- Rh2HgGa (P4_2/mmc, no. 131): SevenNet-0 (machine-learned potential) average volume per atom 16.0 Å³ per atom
- CdGePAs (I212121): PBEsol+D3(BJ) (remark: doubtful: it includes the strain energy of another functional's geometry) E_form -0.01 eV per atom
- C3H6N8 (P-1, no. 2), biaxial ε∥ = -1%, (001) plane: PET-OMat-S+D3(BJ) (machine-learned potential) average volume per atom 8.6 Å³ per atom [lab value: unstrained C3H6N8 (P-1): volume 8.57 Å³/atom (150 K, diffraction)]
- Sr2ZrPt3Sb4 (P-4m2), -2.4% biaxial strain in the (001) plane: TM (remark: doubtful) E_strained − E_unstrained 8.751 meV/atom
- In3Lu4Ga (P4/mmm): PET-OMAD-S (machine-learned potential) min. optical phonon freq. at Γ (imag. as negative) 42.37 cm-1
- LaRhH6 (R-3m, no. 166): HSE min. optical phonon freq. at Γ (imag. as negative) 79.01 cm-1
- ordered HgS0.75Se0.25 (P-4m2, no. 115): MACE-MPA-0 (machine-learned potential) VRH shear modulus G 13.92 GPa, Hill Young's modulus EH 37.94 GPa, elastic modulus C11 70.97 GPa, elastic modulus C12 24.60 GPa, elastic modulus C13 41.45 GPa, elastic modulus C33 57.79 GPa
- CuBS2 (P2_1, no. 4): GGA-PBEsol average volume per atom 15.2 Å³ per atom
- WCr2PtC (P4/mmm, no. 123), same cell size and shape as WCr2PtN: HSE calculated VBM–CBM gap 0.00 eV
- NbIr4Al (F-43m, no. 216): PET-OMat-S (machine-learned potential) average volume per atom 16.2 Å³ per atom
- La2Zr2O7 (C2/m, no. 12), biaxial ε∥ = +1.5%, (001) plane: SevenNet-l3i5 (machine-learned potential) E_strained − E_unstrained 3.602 meV/atom, half-trace of the in-plane stress tensor (compression negative) 2.049 GPa
- Sn3Ge2C7 (P3m1): r²SCAN E_form 0.98 eV per atom
- ScAgNiGa (P6_3mc, no. 186): PET-OMat-S (machine-learned potential) (remark: without LO-TO splitting) highest Γ-point phonon frequency 219 cm-1
- Fe6CoPt2Ni (P4mm, no. 99): GGA-PBEsol average volume per atom 12.0 Å³ per atom
- Cu3AuS2 (R32, no. 155): MACE-MPA-0 (machine-learned potential) incompressibility 32 GPa
- Ni4Sn3Bi (Cm, no. 8): SevenNet-0 (machine-learned potential) incompressibility 101 GPa